DFT results

Task: estimate the r²SCAN result for NaTiON (#59).
Answer: cell volume per atom 12.8 Å³ per atom

Q: What does r²SCAN give for HfAuGa (#187)?
A: The cell volume per atom is 18.1 Å³ per atom.

Task: estimate the r2SCAN+rVV10 result for Ba$_3$HfSiSe$_7$ (#173).
Answer: cell volume per atom 30.9 Å³ per atom

Task: estimate the r2SCAN+rVV10 result for delafossite CuAlO$_2$ (#166).
Answer: cell volume per atom 9.8 Å³ per atom
When CuAlO2 (R-3m) is measured, the volume is 10.04 Å³/atom (diffraction).

Task: estimate the HSE06 result for RbTlH$_2$S$_2$ (#87).
Answer: cell volume per atom 24.1 Å³ per atom

Q: What does r²SCAN give for InAlN$_2$ (#26)?
A: The cell volume per atom is 12.8 Å³ per atom.

Q: What does PBEsol give for La2ThBe3Si3 (P63/mcm)?
A: The cell volume per atom is 19.3 Å³ per atom.

Task: estimate the rev-vdW-DF2 result for CdGa$_2$I$_8$ (#147).
Answer: cell volume per atom 42.9 Å³ per atom

Q: What does r²SCAN give for PbHfO$_3$ (#160)?
A: The cell volume per atom is 14.4 Å³ per atom.
When PbHfO3 (Pbam) is measured, the volume is 14.12 Å³/atom (diffraction).

Q: What does r²SCAN give for PdSn$_3$ (#64) (no spin)?
A: The cell volume per atom is 23.2 Å³ per atom.
In experiments on PdSn3 (Cmce), the volume is 22.60 Å³/atom (diffraction).

Task: estimate the r²SCAN result for Pd$_2$InSn (#225).
Answer: cell volume per atom 17.9 Å³ per atom

Task: estimate the r2SCAN+rVV10 result for SrGa2Te4 (I-4).
Answer: cell volume per atom 34.0 Å³ per atom
Measurements on SrGa2Te4 (Cccm) find a volume of 32.54 Å³/atom (diffraction).

Q: What does r2SCAN+rVV10 give for CsTlF$_3$ (#225)?
A: The cell volume per atom is 21.4 Å³ per atom.

Q: What does HSE06 give for Ba$_2$O (#72)?
A: The cell volume per atom is 50.2 Å³ per atom.

Task: estimate the r²SCAN result for NbPt (#51).
Answer: cell volume per atom 16.3 Å³ per atom

Task: estimate the r²SCAN result for Sc(IO$_3$)$_3$ (#173).
Answer: cell volume per atom 15.9 Å³ per atom
Experimentally, Sc(IO3)3 (R-3) has a volume of 14.67 Å³/atom (diffraction).

Q: What does r2SCAN+U give for La$_2$NiO$_4$ (#71)?
A: The cell volume per atom is 14.5 Å³ per atom.
As measured, La2NiO4 (Cmce) has a volume of 13.47 Å³/atom (diffraction).

Task: estimate the r2SCAN+rVV10 result for Ba$_2$ZnBi$_2$ (#72).
Answer: cell volume per atom 37.2 Å³ per atom
As measured, Ba2ZnBi2 (Ibam) has a volume of 36.96 Å³/atom (200 K, diffraction).

Task: estimate the r²SCAN result for Ca(N3)2 (C2/m).
Answer: cell volume per atom 13.8 Å³ per atom

Task: estimate the r²SCAN result for LiTaO$_2$ (#160).
Answer: cell volume per atom 9.6 Å³ per atom

Task: estimate the PBE result for Sc2NbSb3 (R-3m).
Answer: cell volume per atom 24.6 Å³ per atom

Task: estimate the PBE result for Ru$_2$VGa (#63).
Answer: cell volume per atom 13.6 Å³ per atom

Q: What does r²SCAN give for Ti$_3$Nb$_3$HgIn (#146)?
A: The cell volume per atom is 18.1 Å³ per atom.

Q: What does r²SCAN give for LiPd$_2$Cu (#166)?
A: The cell volume per atom is 13.6 Å³ per atom.